Simulation summary

r2SCAN gives Mn5Co6Si in Immm a ρ_calc of 8.06 g/cc, a decomposition energy ΔE_d (compound minus competing phases) of 49 meV/atom, a cohesive energy E_c of 4.34 eV/atom and an electronic density of states at the Fermi level N(E_F) of 0.49 per eV per atom.
r2SCAN gives Cu7In in Fm-3m a K_0 of 142 GPa.
r²SCAN+rVV10 gives the (001) surface of orthorhombic CaHfO3 in Pnma an IP of 6.17 eV.
Boltzmann equation in the hybrid HSE06 gives Ca2ZnTe2S in Cmc21 (temperature: 300) an average κ_L at 300 K (HSE06, BTE) of 2.62 W/m·K, a lowest principal lattice thermal conductivity (LTC) at 300 K from an HSE06 phonon BTE calculation of 2.00 W/m·K, a lattice thermal conductivity anisotropy ratio κ_max/κ_min at 300 K (BTE, HSE06) of 1.69, a HSE06-BTE average phonon linewidth normalized by frequency at 300 K of 2.61 % and an off-diagonal fraction κ_OD/κ_L at 300 K from phonon Boltzmann transport at the HSE06 level of 5.04 %.
HSE06 with spin-orbit coupling predicts that (H3O)2TiF6 in P41212 has an energy gap E_g from the HSE06 hybrid functional with spin–orbit interaction of 7.12 eV, a VBM spin splitting (HSE06) of 0.000 meV, a HSE06 linear spin-splitting constant α_VBM of 0.00 eV Å, a relative weight of the Rashba component in the HSE06 valence-band-edge spin texture of 0.00 %, a CB-edge spin splitting Δ_c from HSE06 of 0.000 meV and a HSE06 VBM valley splitting of 0.000 meV.
HSE06 predicts that wurtz-stannite Li2CdSnS4 has a lattice thermal conductivity along the most conductive direction at 300 K from the Boltzmann transport equation with HSE06 of 8.15 W/m·K.
HSE06 predicts that tungstenite (tungsten disulphide) in P63/mmc has a computed smallest direct gap of 2.24 eV and a computed band-gap energy (incl. SOC) of 1.52 eV. Measurements on WS2 (P63/mmc) find a smallest direct gap of 2.0 eV (300 K, A exciton transition energy, exciton binding not added) and a band gap of 1.38 eV.
r2SCAN gives Ag2Mo2O7 in P-1 a ρ_calc of 5.72 g/cc, a decomposition energy ΔE_d (compound minus competing phases) of 17 meV/atom and a cohesive energy E_c of 4.93 eV/atom.